{"compound": "Ag6TeS6", "space_group": "R-3m", "method": "DFT (PBEsol)", "B_0 [GPa]": 71}
{"compound": "cubic Fe1 Ge1 Ir1 Rh1", "space_group": "F-43m", "method": "hybrid DFT (HSE06)", "remark": "doubtful: the cells may be in different spin or electronic states, so their differences needn't come from the stated change; without LO-TO splitting", "highest optical phonon frequency at Γ [1/cm]": 242}
{"compound": "Mg4STe3", "space_group": "Cm", "system": "-1% biaxial strain in the (001) plane", "method": "PBE0", "computed direct gap E_g,dir [eV]": 3.446}
{"compound": "VRh2Ga", "space_group": "P4/mmm", "method": "AM05", "DOS near E_F (about ±0.2 eV) [states/eV per atom]": 0.648, "mean carrier speed at the Fermi energy [10⁵ m/s]": 4.580}
{"compound": "orthorhombic N", "space_group": "Immm", "method": "PBE0", "computed direct gap E_g,dir [eV]": 10.37, "observed": "N2 (Pa-3): optical gap 8.5 eV (film, 6 K, VUV absorption)"}
{"compound": "trigonal Ni1 O8 Re2", "space_group": "P-3m1", "method": "DFT (PBEsol)", "magnetic moment per atom [μ_B/atom]": 0.2}
{"compound": "CaCd3O4", "space_group": "Cmmm", "method": "DFT-LDA", "remark": "doubtful: it includes the strain energy of another functional's geometry", "formation enthalpy [eV atom⁻¹]": -1.8}
{"compound": "CsCl-type FeSi", "system": "at a pressure of 12 GPa", "method": "DFT (PBEsol)", "computed band gap E_g [eV]": 0.0, "observed": "FeSi (B20 cubic chiral, P213) at ambient pressure: band gap 0.06 eV (single crystal, electrical resistivity)"}
{"compound": "tetragonal Pd4 S1", "space_group": "P-42_1c", "system": "+1.2% strain applied along the [100] axis", "method": "DFT (r2SCAN)", "c-axis lattice parameter [Å]": 5.584, "calculated density [g cm⁻³]": 10.17, "mean nearest-neighbor separation [Å]": 2.353, "minimum first-shell coordination distance d_min of S [Å]": 2.347, "longest S bond length in the first coordination shell [Å]": 2.491, "average strain perpendicular to the loading direction [%]": -0.424, "observed": "unstrained Pd4 S1 (P-421c): density 10.27 g/cm³ (single crystal, 298 K); unstrained Pd4 S1 (tetragonal, Pd4Se type, P-421c): a = 5.115, c = 5.59 Å"}
{"compound": "monoclinic Ag2 Li2 S1 Se1", "space_group": "Pm", "method": "DFT (r2SCAN)", "remark": "doubtful", "mean high-frequency relative permittivity": 5.878, "long-wavelength index of refraction (isotropic average)": 2.425}
{"compound": "rhombohedral ordered AlAs0.2Sb0.8", "space_group": "R3m", "system": "at a pressure of 2 GPa", "method": "hybrid DFT (HSE06)", "computed band gap E_g [eV]": 1.2}
{"compound": "Sb2S2Te", "space_group": "R-3m", "system": "-1.5% biaxial strain in the (0001) plane", "method": "PBEsol+D3", "energy difference ΔE with respect to the unstrained lattice [meV/atom]": 3.453, "average in-plane normal stress (+ tensile, − compressive) [GPa]": -1.464}